Calculations on a sheet of Bi2AsSb3Se4Te5 with r²SCAN+rVV10 yield a calculated band gap of 0.7 eV.
With DFT-PBE, we obtain for TiVSi4 (space group Amm2, orthorhombic) a density of states within about 0.2 eV of the Fermi energy of 0.519 states/eV per atom.
With revPBE, we obtain for the (0001) C40 tantalum disilicide surface (6.6-Å-thick slab) a calculated band gap of 0.0 eV. In the lab, bulk TaSi2 (P6222) shows a band gap of 0 eV (a metal, no gap).
Calculations on a neutral Ge vacancy (site 5 of 6) in SnGe3 (space group P3m1) (32-atom cell) with DFT (r2SCAN) (remark: doubtful: a label or description may not fit the structure that was computed) yield a density of states within about 0.4 eV of the Fermi energy of 0.216 states/eV per atom.
Calculations on a sheet of SnGeSSe3 (space group Pm, monoclinic) (1L) with DFT (LDA) (remark: doubtful) yield an ionization potential of 5.9 eV.
Calculations on the (110) ordered Sn0.5Ge0.5O2 surface (space group I4_1md, tetragonal) (9.4-Å-thick slab) with HSE06@PBE yield an E_vac − E_CBM of 6.3 eV.
Calculations on a neutral N-site vacancy (site 1 of 4) in ordered In0.25Ga0.75N (space group P3m1, trigonal) (32-atom supercell, referenced to the pure elements) with DFT-PBEsol yield a formation energy E_f of 1.4 eV.
With DFT-PBEsol, we obtain for the (010) TiSiN2O surface (space group Cc, monoclinic) (11.6-Å-thick slab) a surface energy γ of 1.6 J/m².
Calculations on a neutral N-site vacancy (next to 2 W and 3 Zr) in ZrWN2 (space group P-6m2, hexagonal) (32-atom supercell, referenced to the pure elements) with DFT-PBEsol yield a formation energy E_f of 1.8 eV.
With r²SCAN+SOC, we obtain for the (11-20) SnCdSeTe surface (space group R3m, rhombohedral) (8.7-Å-thick slab) (remark: doubtful: it includes the strain energy of another functional's geometry) a surface energy γ of 0.2 J/m².
Calculations on a neutral Si vacancy (site 5 of 5) in Co4NiSi10 (space group P-1) (30-atom cell) with DFT (r2SCAN) yield a density of states within about 0.4 eV of the Fermi energy of 0.314 states/eV per atom.
Calculations on the (110) surface of AlSb (space group F-43m) (6.6 Å film) with PBEsol+D3 yield a workfunction of 4.8 eV. Measurements on the (110) surface of AlSb (F-43m) find a work function of 4.86 eV ((110) face).
Calculations on a neutral Mo-on-Se antisite defect (site 1 of 7) in W2Mo2Se7Te (space group Cm, monoclinic) (24 atoms per supercell) with r²SCAN+rVV10 yield a mean radial displacement of the defect's first coordination shell (positive outward) of -0.072 Å and a displacement d_max of the most displaced host atom of 0.180 Å.
Calculations on the (10-11) RhPd surface (space group R-3m, rhombohedral) (4.7-Å-thick slab) with DFT-PBEsol yield a surface energy γ of 2.2 J/m².
With DFT-PBEsol, we obtain for the (10-10) Ta2NbN3 surface (space group P-62c, hexagonal) (13.5-Å-thick slab) a density of states within about 0.2 eV of the Fermi energy of 0.379 states/eV per atom.
Calculations on InGaSc2O6 (space group Cm) with DFT-PBE yield a directionally averaged hole effective mass (harmonic mean) of 4.211 m₀.
With DFT-PBE, we obtain for a neutral Si-on-Ge antisite defect in ordered NiGe0.25Si0.75 (space group Pm, monoclinic) (32 atoms per supercell) a density of states within about 0.4 eV of the Fermi energy of 0.305 states/eV per atom.
With PBE+D4, we obtain for a neutral O vacancy (4-fold site) in InAl3O6 (space group R3) (40-atom cell, from the pure elements) (remark: doubtful: it includes the strain energy of another functional's geometry) a formation energy E_f of 4.7 eV.
Calculations on the (110) ordered LiCl0.5Br0.5 surface (space group P4/mmm, tetragonal) (21.4-Å-thick slab) with DFT-PBEsol yield an ionization potential of 6.7 eV.
Calculations on Li2IrReO6 (space group R-3) with DFT-PBE yield a ΔH_f of -1.5 eV atom⁻¹.
Calculations on Rh2O3(II)-type indium oxide with DFT-PBE yield a CBM effective mass of 0.12 m₀. Measurements on In2O3 (Ia-3) find an electron mass of 0.3 m_e (density-of-states).
Calculations on Rb2TaNbO6 (space group I4mm, tetragonal) with SevenNet-l3i5+D3(BJ) (machine-learned potential) yield an atomic volume of 17 Å^3/atom.
Calculations on the (110) chalcopyrite zinc tin arsenide surface (10.3-Å-thick slab) with WC yield an ionization potential of 4.9 eV.
With PBE+D3(BJ), we obtain for Mo4S2Se5Te (space group P3m1, trigonal) an a of 3.267 Å and a cell parameter along the c axis of 25.32 Å.